Simulation summary

formula	symmetry	case	experiment	functional	remark	result
MgSnP2	I-42d	+1.2% uniaxial strain along [110]	-	PBEsol	-	E(ε) − E(0) 0.729 meV per atom; σ_uniaxial (tensile > 0) 0.781 GPa
Mg2V2O7	C2/m	-	Mg2V2O7 (phase not stated): formation enthalpy -2842.2 kJ/mol (298 K)	LDA	doubtful: it includes the strain energy of another functional's geometry	E_form -2.8 eV per atom
monoclinic Sn3Pb3Se2Te4	C2/m	+3% biaxial strain in the (010) plane	-	r²SCAN	without LO-TO splitting	highest phonon wavenumber at q = 0 (without LO–TO splitting) 138 cm⁻¹
RbPTe3	Immm	-	-	LDA	-	electronic DOS in a window of about ±0.2 eV centered on the Fermi energy 0.406 states/eV per atom
SrRhAs	P63/mmc	-	-	GAM	-	lowest optical-branch frequency at the BZ center (negative for an imaginary mode) 52.45 cm⁻¹
tetragonal scandium niobate (ScNbO4)	I41/a	-	-	MACE-MPA-0 (machine-learned potential)	-	ω_max(Γ) of the simulation cell 757.7 cm⁻¹
fluorite-type lanthanum dihydride	-	+3% biaxial strain in the (110) plane	unstrained LaH2 (Fm-3m): volume 15.17 Å³/atom (diffraction)	PBEsol	-	cell volume per atom 15 Å^3/atom
cubic zinc(II) oxide (ZnO)	F-43m	+1.2% uniaxial strain along [001]	unstrained ZnO (zinc blende, F-43m): band gap 3.27 eV	mBEEF	-	calculated minimum direct band gap 1.299 eV
rhombohedral InPd3Sr2	R-3m	-	-	HSE06	-	lowest optical-branch frequency at the BZ center (negative for an imaginary mode) 57.03 cm⁻¹
zinc-blende gallium(III) nitride	F-43m	-	GaN (P63mc): volume 11.52 Å³/atom (diffraction)	B3LYP	-	cell volume per atom 12 Å^3/atom
zinc-blende silicon carbide	-	+4.5% biaxial strain in the (111) plane, other dimensions held	-	LAK	-	E(ε) − E(0) 72.00 meV per atom; average in-plane normal stress (+ tensile, − compressive) 22.54 GPa
D019 Fe3Ga	P63/mmc	+0.8% biaxial strain in the (10-10) plane	-	PET-OMat-S (machine-learned potential)	-	E(ε) − E(0) 1.074 meV per atom; average in-plane normal stress (+ tensile, − compressive) 1.685 GPa
GaAsO4	I-4	-	-	PBEsol	doubtful	mean As-site bond distance (CN = 4) 1.707 angstrom
monoclinic TlMoOCl4	C2	+1.5% biaxial strain in the (100) plane	-	rVV10	-	calculated band gap Eg 0.4 eV
MgTaNi2	P4/mmm	on the lattice of MgTaRh2	-	LDA	-	electronic DOS in a window of about ±0.2 eV centered on the Fermi energy 0.755 states/eV per atom; average Fermi velocity 3.458 10⁵ m/s
Bi3InSe3Te3	R3m	-	-	GFN1-xTB (tight binding)	-	lowest optical-branch frequency at the BZ center (negative for an imaginary mode) 10.89 cm⁻¹
L12 Ni3Ge	Pm-3m	-4.5% biaxial strain in the (111) plane, other dimensions held	-	LDA	-	average Fermi velocity 1.676 10⁵ m/s; E(ε) − E(0) 91.45 meV per atom; average in-plane normal stress (+ tensile, − compressive) -35.63 GPa
rhombohedral WZnMgCaO6	R3	-	-	HSE06	-	average electron effective mass 1.91 m_0
cubic InCu4La	F-43m	+2% biaxial strain in the (001) plane	-	PET-OMat-S (machine-learned potential)	-	cell volume per atom 17 Å^3/atom
orthorhombic bismuth oxysulfide (Bi2O2S)	Pnnm	+1% uniaxial strain along [001]	-	HSE06	-	calculated band gap Eg 1.6 eV
cyclohexaselenium (selenium)	-	at 4 GPa	Se (R-3) at ambient pressure: volume 27.51 Å³/atom (diffraction)	rVV10	-	cell volume per atom 24 Å^3/atom
rhombohedral ordered NaSn0.5Ge0.5Cl3	R3	-	-	LDA	-	cell volume per atom 25 Å^3/atom
hexagonal aluminum monosulfide (AlS)	P63/mmc	at 1.5 GPa	-	optPBE-vdW	-	lowest optical-branch frequency at the BZ center (negative for an imaginary mode) 31.40 cm⁻¹
hexagonal AuZr6P2	P-62m	-	-	r²SCAN	-	E_form -0.9 eV per atom
BaLaTi2O5	P4/mmm	-	-	PBEsol+DMFT	-	long-time d-shell moment in the paramagnet (maximum over sites) 0.187 μ_B; largest instantaneous d-shell moment m_inst 1.336 μ_B; quasiparticle mass enhancement 1.339
tetragonal ZnIr2Hf	P4/mmm	-	-	PBEsol	-	compression modulus 233 GPa
Ga2Te5	I4/m	+2.25% uniaxial strain along [100], other dimensions held	-	LDA	-	E(ε) − E(0) 2.388 meV per atom; σ_uniaxial (tensile > 0) 1.091 GPa
CdCN2	R-3m	+3.6% shear strain between [11-20] and [1-100]	-	r²SCAN	-	calculated band gap Eg 2.7 eV
orthorhombic AlPtSr2	Amm2	-	-	PBEsol	-	crystallographic density Dx 5.711 g/cm³; mean distance to the closest neighbouring atom 2.853 angstrom; a 4.313 angstrom; b-axis lattice constant 4.704 angstrom; unit-cell edge length c 11.39 angstrom; mean Sr-site bond distance (CN = 7) 3.343 angstrom
rhombohedral Ga5N2As3	R3m	at 9 GPa	-	r²SCAN	-	a 3.586 angstrom; unit-cell edge length c 44.48 angstrom; crystallographic density Dx 6.046 g/cm³; mean distance to the closest neighbouring atom 2.125 angstrom; minimum distance from Ga to its nearest neighbors 1.909 angstrom; largest Ga–ligand distance in the first coordination shell 2.374 angstrom
Hf2TiS6	P-3m1	+2% biaxial strain in the (0001) plane	-	HSE06+D3	-	a 3.620 angstrom; unit-cell edge length c 17.75 angstrom; crystallographic density Dx 4.923 g/cm³; mean distance to the closest neighbouring atom 2.510 angstrom; minimum distance from Ti to its nearest neighbors 2.463 angstrom; largest Ti–ligand distance in the first coordination shell 2.463 angstrom
rhombohedral AuNi3Ca2	R-3m	-	-	r²SCAN	-	crystallographic density Dx 7.611 g/cm³; mean distance to the closest neighbouring atom 2.724 angstrom; a 5.131 angstrom; unit-cell edge length c 13.01 angstrom; mean Ni-site bond distance (CN = 6) 2.586 angstrom